Computed values

hybrid DFT (HSE06) gives half-Heusler ZrIrSb a calculated lowest direct band-gap energy E$_{dir}$ of 2.454 eV. Experimentally, it has a smallest direct gap of 1.9 eV (powder, diffuse reflectance).
DFT (r2SCAN) gives trigonal LaAl$_{2}$LuO$_{6}$ (P3m1) an average electron effective mass of 0.40 m₀.
r2SCAN+rVV10 gives Pb3SnS4 (C2/m) a formation energy from the elements of -0.67 eV atom⁻¹.
HSE03 predicts that orthorhombic HfSi$_{2}$GeO$_{8}$ (Cmmm) has a calculated lowest direct band-gap energy E$_{dir}$ of 4.818 eV.
DFT (r2SCAN) predicts that tetragonal TaRhNi$_{2}$ (I$\bar{4}$m2) has a calculated VBM–CBM gap of 0.00 eV.
rVV10 gives trigonal InGaTe$_{2}$ (P3m1) (+1.2% biaxial strain in the (0001) plane) a strain energy of 1.901 meV atom⁻¹ and an avg. in-plane stress (+ = tension) of 0.727 GPa.
BLYP+U gives orthorhombic BeZn$_{2}$Se$_{3}$ (Imm2) (on the lattice of BeZn2S3) a lowest optical phonon frequency at Γ (imaginary shown as negative) of 63.59 cm-1, an ε$_{∞}$ (isotropic average) of 6.555 and a zero-frequency electronic refractive index (directional average) of 2.560. Experiment gives unstrained BeZn2Se3 (alloy, F-43m) a refractive index of 2.4187 (ellipsometry in the visible).
DFT (r2SCAN) gives SrZrSO6 (P312) an atomic volume of 13.1 Å^3/atom.
HSEsol gives monoclinic Li$_{3}$Tl$_{2}$Br$_{5}$ (C2/m) a harmonic average of the effective mass of holes over crystal directions of 0.599 m₀.
hybrid DFT (HSE06) gives monoclinic Al$_{4}$Si$_{4}$TeS$_{3}$ (Pm) a calculated VBM–CBM gap of 1.82 eV.
MACE-MPA-0 (machine-learned potential) predicts that monoclinic InGa$_{6}$As$_{4}$Sb$_{3}$ (Cm) (remark: without LO-TO splitting) has a top zone-centre optical mode of 232 cm-1.
MS1 gives orthorhombic In$_{3}$AlN$_{2}$P$_{2}$ (Amm2) a formation energy from the elements of -0.10 eV atom⁻¹.